First-principles data

Within TPSS, HfVB$_4$ (Pmma) (2:2 superlattice) is found to have a DOS within ~0.4 eV of E$_F$ of 0.366 states/eV per atom.
hexagonal gallium phosphide was studied in DFT (PBEsol), where its calculated bandgap equals 1.29 eV. Experiment gives GaP (P63mc) a band gap of 2.19 eV (nanostructure, film, 10 K, photoluminescence excitation).
Within AM05, KBr$_2$ (C2/m) (biaxial ε$_∥$ = +3%, (100) plane) is found to have a volume of 43.1 Å³/atom.
In$_4$GaP$_5$ (R3m) was studied in hybrid DFT (HSE06), where its calculated direct gap E$_g$,dir equals 1.260 eV and its hole eff. mass (directional harmonic avg.) equals 0.195 m_e. Experimentally, Ga0.2In0.8P (alloy, F-43m) has a band gap of 1.54 eV (single crystal, 300 K, direct, absorption).
Within hybrid DFT (HSE06), mercuric fluoride (Pnma) (under uniaxial strain of +1% in the [100] direction) is found to have a unit-cell parameter a of 5.941 angstrom, a b lattice parameter of 3.774 angstrom, a c lattice constant of 7.416 angstrom, a volumetric mass density of 9.531 g/cm3, an average distance from each atom to its closest neighbor of 2.283 angstrom and a shortest bond length from F to its first coordination sphere of 2.264 angstrom.
Within DFT (PBEsol), magnesium orthosilicate (Fd-3m) (under uniaxial strain of +3% in the [111] direction) is found to have a lowest zone-centre optic mode frequency (negative when imaginary) of 192.6 cm⁻¹, an orientation-averaged phonon thermal conductivity at room temperature of 24.90 W/m·K, a κ$_L$ perpendicular to c at room temperature of 25.26 W/m·K, a c-axis component of the lattice thermal conductivity tensor at room temperature of 24.19 W/m·K and an average lattice thermal conductivity of the isotopically pure crystal at room temperature of 25.52 W/m·K. Measurements on unstrained Mg2SiO4 (forsterite, Pnma) find a thermal conductivity of 3.3 W/(m K) (ceramic), a thermal conductivity of 5.15 W/(m K) (295 K) and a thermal conductivity of 5.06 W/(m K) (293 K).
Within PET-MAD-S 1.6 (machine-learned potential), InScO$_3$ (R3c) is found to have a modulus of rigidity (Hill average) of 77.67 GPa, a VRH Young's modulus of 203.1 GPa, a C$_{11}$ of 300.0 GPa, a C$_{12}$ of 151.8 GPa, a C$_{13}$ of 113.3 GPa and a C$_{33}$ of 243.6 GPa.
Within PBEsol0, In$_8$P$_3$As$_4$Sb (Pm) is found to have a volume of 27.3 Å³/atom.